* SiPb(11-20) (P6₃mc, No. 186), 6.6 Å thick: PBE+D3(BJ) electron work function 4.7 eV
* antifluorite Mg₂Sn(110) (Fm-3m, No. 225), 9.5 Å thick: PBE+D3(BJ) CBM depth below vacuum 3.5 eV
* ReFe₃(10-11) (P6₃/mmc, No. 194), 8.8 Å thick: LDA (remark: doubtful) electron work function 4.5 eV
* TiNbSi₂ (Immm, No. 71): PW91 DOS within ~0.2 eV of EF 0.483 states/eV per atom, Fermi velocity averaged over the Fermi surface 5.363 10⁵ m/s
* ordered Hf₀.₂₅Ti₀.₇₅O₂ (I-42m, No. 121): WC (remark: doubtful: it includes the strain energy of another functional's geometry) mixing enthalpy with respect to P42/nmc HfO₂ and P42/nmc TiO₂ -10.84 meV/atom
* B₆C₃Se₂S, two-dimensional crystal: LDA (remark: doubtful) CBM depth below vacuum 4.0 eV
* CoNiSi₂As₂(11-20) (R3m, No. 160), 8.2 Å thick: PBE electron work function 4.6 eV
* NbMoS₄ (Pmma, No. 51), Ta replacing Nb, 1 out of 4: LDA (remark: doubtful: it includes the strain energy of another functional's geometry) substitution energy 0.1 eV
* B1 PbS(001), 5.9 Å thick: PBE calculated smallest valence-to-conduction band gap at the same k-point 1.648 eV; vs experiment: bulk PbS (rocksalt, Fm-3m): smallest direct gap 0.41 eV (300 K, direct)
* Sc₂Al₃InN₆ (Cm, No. 8): PBE CBM effective mass 0.54 m0
* Ba2ZrTiO6 (P4mm): PBEsol volume 14 Å3/atom
* TaVC(11-20) (P3m1, No. 156), 4.5 Å thick: WC DOS within ~0.2 eV of EF 0.906 states/eV per atom
* ordered PbSe₀.₇₅S₀.₂₅ (Pm-3m, No. 221): WC Debye temperature ΘD from the average sound velocity 212.8 K
* ordered W₀.₅Mo₀.₅N(10-10) (P-3m1, No. 164), 4.9 Å thick: LDA (remark: doubtful: it includes the strain energy of another functional's geometry) surface formation energy 2.4 J/m^2
* pyrite FeS2 (Pa-3): PBEsol volume 13 Å3/atom; vs experiment: volume 13.25 Å³/atom (295 K, diffraction)
* ordered GaP₀.₂As₀.₈ (Cm, No. 8): PBE calculated largest energy gap near the Fermi level 0.354 eV, calculated ε(lowest unoccupied) − ε(highest occupied) 0.354 eV; vs experiment: GaP0.2As0.8 (alloy, F-43m): band gap 1.67 eV (polycrystal, 1e+17 carriers per cm³, 300 K, direct, electroreflectance)
* Pt2Ni3 (C2/m), (001) surface, 8.4 Å film: vdW-DF-cx net magnetization 0.6 μB/atom
* B2 ScAl(110) (Pm-3m, No. 221), 7.1 Å thick: r2SCAN electron work function 4.0 eV
* ordered In₀.₅Ga₀.₅Sb (P3m1, No. 156), Ti replacing In, 1 out of 9: PBE lattice parameter along the a axis 4.518 Å, c-axis length 7.479 Å, ⟨dNN⟩ (dopant site, 4-fold coordination) 2.711 Å, lattice volume change on a per-atom basis -0.691 %
* ordered Cs₀.₅K₀.₅HF₂ (I422, No. 97): r2SCAN volume 16 Å3/atom
* Si2GeSn (P3m1), S substituting for Ge, 1 in 9: PBE (remark: doubtful: it includes the strain energy of another functional's geometry) substitution energy 0.0 eV
* rock-salt SiC (Fm-3m), (001) surface, 4.1 Å film: PW91 (remark: doubtful: it includes the strain energy of another functional's geometry) surface formation energy 1.4 J/m^2; vs experiment: SiC (phase not stated): mean surface energy 2.8 J/m² (ceramic)
* PbFe₂S₃ (Cmcm, No. 63): PBE net magnetization 0.3 μB/atom
* Au3Ag (C2/m), (010) surface, 4.3 Å film: PBEsol (remark: doubtful) DOS within ~0.2 eV of EF 0.427 states/eV per atom
* ordered GaTe₀.₂₅Se₀.₂₅S₀.₅ (P3m1, No. 156), neutral Te antisite on the Ga site (site 4 of 4), pure-element reservoirs, 32-atom supercell: PBE+D3 (remark: doubtful: it includes the strain energy of another functional's geometry) E_form 3.1 eV
* GeSi₃C₃Sn (R3m, No. 160): GFN1-xTB (tight binding) DOS within ~0.4 eV of EF 0.091 states/eV per atom
* RhCoAl₂ (P4/mmm, No. 123): PET-OMat-S (machine-learned potential) shear modulus (VRH average) 97.57 GPa, E_VRH 248.0 GPa, elastic stiffness constant C11 270.8 GPa, elastic stiffness constant C12 140.1 GPa, elastic stiffness constant C13 126.9 GPa, elastic stiffness constant C33 293.8 GPa
* Ti₃CN₂ (P-3m1, No. 164): PBEsol lattice parameter along the a axis 2.995 Å, c-axis length 7.332 Å
* ordered Cd₀.₅Zn₀.₅ClBr (Cm, No. 8): LDA volume 24 Å3/atom
* TaAsCl (R3m, No. 160), two-dimensional crystal, layer number N = 1: PBE+D3(BJ) avg. NN distance rNN 2.594 Å, thickness d from the bottommost to the topmost atom 3.839 Å, lattice parameter along the a axis 3.104 Å
* Li₃As (Pm-3m, No. 221): PBEsol DOS within ~0.2 eV of EF 0.458 states/eV per atom
* CrBr₃, two-dimensional crystal: PBE+rVV10L+U maximum atom-resolved spin moment 3.075 μB